Simulation summary

| compound | space group | case | method | remark | result | experimental value |
|---|---|---|---|---|---|---|
| hexagonal lanthanum bromide | P63/m | - | PET-MAD (a learned potential that was trained on r2SCAN), at its own relaxed structure and not DFT's | - | volume 32 Å³/atom | volume 30.98 Å³/atom (diffraction) |
| 211 MAX phase chromium aluminum carbide | - | - | optB86b-vdW | in its own antiferromagnetic order | net moment 0.0 μB/atom | - |
| NaSb (sodium antimonide) | P21/c | cell and ions relaxed in r2SCAN+rVV10 | PBE0 | - | calculated band gap 1.5 eV | band gap 0.82 eV |
| aragonite-type lead carbonate | - | - | rev-vdW-DF2 | - | energy of formation -1.5 eV/atom | formation enthalpy -700 kJ/mol, or -1.451 eV/atom (cerussite, 298 K) |
| zinc diarsenide | P21/c | - | HSEsol | - | volume 23 Å³/atom | volume 23.29 Å³/atom (diffraction) |
| α-lithium nitride | - | - | DFT-r2SCAN | - | cohesive energy 2.82 eV per atom | - |
| CaMn2O4 (calcium manganese oxide) | Pbcm | - | AM05 | - | calculated band gap 1.5 eV | - |
| portlandite (calcium hydroxide) | - | - | HSE06+D3 | - | highest phonon at Γ with LO-TO splitting 3887 cm⁻¹ | - |
| TlAgSe2 | P-31m | - | BLYP | - | net moment 0.0 μB/atom | - |
| hcp hafnium | - | - | PBEsol, Reuss's bound at 300 K, on the crystal relaxed again in that | - | bulk modulus 111 GPa | bulk modulus 110 GPa (hexagonal) |
| gahnite (zinc aluminate) | - | - | optB88-vdW | - | volume 10 Å³/atom | volume 9.44 Å³/atom (diffraction) |
| NbSbO4 | Pna21 | - | r2SCAN+D4 | - | static permittivity 65 | - |